With GGA-PBE, we obtain for ordered Si₁.₅Sn₀.₅C [I-4m2] (5 GPa) a volume per atom of 14.8 Å³/atom.

With r²SCAN, we obtain for ordered Ba₀.₅Sr₀.₅ZrO₃ [P4/mmm] ([100]–[001] shear strain: +3.6%) an E(ε) − E(0) of 4.961 meV atom⁻¹ and a shear stress component of 3.027 GPa.

Calculations on InScO3 [P3m1] with r²SCAN (remark: doubtful) yield a hole conductivity effective mass (directional harmonic mean) of 1.886 m_e.

Calculations on CoCs₂SiO₄ [Cmc2₁] (FM state) with GGA-PBEsol yield a net magnetization of 0.38 μB per atom.

Calculations on Ti₂PbCaO₆ [Pmm2] (uniaxially strained by -2.25% along [010]) with GLLB-SC yield a computed minimum direct band gap of 4.552 eV.

Calculations on T′-praseodymium cuprate (2.5 GPa) with GGA-PBE yield a volume per atom of 13.2 Å³/atom. Experimentally, Pr2CuO4 (I4/mmm) at ambient pressure has a volume of 13.69 Å³/atom (diffraction).

Calculations on SrHfCO [P3m1] with MACE-MPA-0 (machine-learned potential) (remark: without LO-TO splitting) yield a top zone-centre optical mode of 458 cm^-1.

With HSE06@PBE, we obtain for ordered W₀.₅Mo₀.₅SeTe [P-6m2] (-0.5% (0001) biaxial strain) (remark: doubtful: the step to a band edge, which was taken from another method's bands, may not hold here) a computed minimum direct band gap of 1.381 eV.

With PBE0@PBE, we obtain for ordered W₀.₅Mo₀.₅O₃ [Pm] (uniaxially strained by -2.4% along [010]) a computed minimum direct band gap of 4.893 eV.

With rigid-ion Morse (force field), we obtain for MgZnO2 [Pmc21] a frequency of the lowest Γ-point optical mode (negative values denote imaginary frequencies) of 96.31 cm^-1.

Calculations on InGa2As3 [C222] with GGA-PBE yield a volume per atom of 25.7 Å³/atom.

With GGA-PBEsol, we obtain for rock-salt TiN [Fm-3m] a DOS near EF (about ±0.2 eV) of 0.418 states/eV per atom and a mean Fermi speed of 7.148 10⁵ m/s.

With PBE+rVV10L, we obtain for PtHfS₄ [P2/m] a computed VBM–CBM gap of 0.66 eV.

With MACE-MPA-0 (machine-learned potential), we obtain for wurtzite AlP [P63mc] a volume per atom of 20.8 Å³/atom.

Calculations on ordered MoSe₀.₅Te₁.₅ [P-6m2] (P3m1-ordered, unlike-pair fraction 15%) with DFT-LDA (remark: doubtful: it includes the strain energy of another functional's geometry) yield a total energy with respect to the P-3m1 configuration with 20% unlike-atom pairs of 1.269 meV atom⁻¹.

Calculations on TiCrC2 [R-3m] with GGA-PBEsol yield a DOS near EF (about ±0.2 eV) of 0.479 states/eV per atom and a mean Fermi speed of 2.877 10⁵ m/s.

With revPBE, we obtain for CuAu-type PtNi a net magnetization of 0.55 μB per atom. In experiments on PtNi (disordered, Fm-3m), the saturation moment per atom is 0.25 μB (disordered, vibrating sample magnetometer).

Calculations on ordered MnSe₀.₅Te₀.₅ [P3m1] (constrained to the Zn₂SeTe lattice) with HSE yield a highest spin magnetic moment among all atomic sites of 4.428 Bohr magnetons.

With GGA-PBE, we obtain for AlGaO₃ [R3m] a computed minimum direct band gap of 2.774 eV. When AlGaO3 (alloy, R-3c) is measured, the band gap is 6.45 eV (film, XPS energy-loss onset).

With GFN1-xTB (tight binding), we obtain for NbTi₆N₇ [R-3m] (3 GPa) a volume per atom of 8.4 Å³/atom.

Calculations on MoNbS₄ [P-6m2] with DFT-LDA (remark: doubtful: it includes the strain energy of another functional's geometry) yield a formation energy from the elements of -1.12 eV/atom.

Calculations on VTiTa₂C₄ [P2/m] (+2% (010) biaxial strain) with GGA-PBEsol yield a longest Ta–X distance (X = first-shell neighbor) of 2.237 Å and a lattice strain perpendicular to the (010) planes of -1.016 %.

With GFN1-xTB (tight binding), we obtain for Si7C [P-43m] a compression modulus of 106 GPa.

Calculations on MnPbS₃ [P6₃mc] with GGA-PBEsol (remark: doubtful: it includes the strain energy of another functional's geometry) yield a formation energy from the elements of -0.41 eV/atom.